DFT results

compound  space group  case  theory  remark  result  experiment
Nb2VN3  R32  +2.4% uniaxial strain along [1-100]  PBEsol  -  volume 10.1 Å³ per atom  -
UPt2In  No. 225  -  MACE-MPA-0 (machine-learned potential)  not the ground state; without LO-TO splitting  highest zone-center phonon 124 cm⁻¹  -
PtTiNb2S8  No. 156  under 4.5 GPa pressure  rev-vdW-DF2  -  calculated band gap 0.00 eV  -
ZrMnPt2  No. 47  -  SevenNet-l3i5 (machine-learned potential)  not the ground state  elastic Debye temperature 248.3 K  -
Pb3HgSnS5  No. 160  -  PBEsol  doubtful: the gap is so narrow that the bands may be inverted  electron effective mass 0.15 electron masses  -
CePtSi  No. 109  under 1.5 GPa pressure  SevenNet-0 (machine-learned potential)  -  volume 20.7 Å³ per atom  -
BaCa2NP  No. 123  under 6 GPa pressure  HSE06  -  volume 22.5 Å³ per atom  -
Rh4Zn3As  I4/mmm  -  HSE06  -  calculated band gap 0.00 eV  -
C6H10INO2  P-1  at 2 GPa  HSE06+D3(BJ)  -  volume 8.8 Å³ per atom  C6H10INO2 (P-1) at ambient pressure: volume = 10.57 Å³/atom (293 K, diffraction)
WZn6  No. 225  -  PBEsol  -  lattice constant a 7.590 Å; density 8.753 g/cm³; mean distance to the nearest neighbour 2.683 Å  -
Si2C3  No. 12  [100] axis strained uniaxially by +2%  GFN1-xTB (tight binding)  -  volume 10.6 Å³ per atom  -
ZnSnO2  No. 74  -  rVV10  -  volume 17.7 Å³ per atom  -
LiTaIrAl  No. 216  -  PBEsol  -  lowest optical phonon at the zone centre (negative if imaginary) 171.9 cm⁻¹; mean electronic relative permittivity 20.91; long-wavelength refractive index (mean over directions) 4.573; birefringence (extraordinary less ordinary index) 0.000  -
ordered NbW0.5Mo0.5  No. 225  -  HSE06  -  volume 16.5 Å³ per atom  -
ZrNbSi2As2  No. 99  -  MS-PBEl  -  formation energy -0.68 eV per atom  -
LiAgPbN2  No. 115  -  LDA  -  lowest optical phonon at the zone centre (negative if imaginary) 31.48 cm⁻¹  -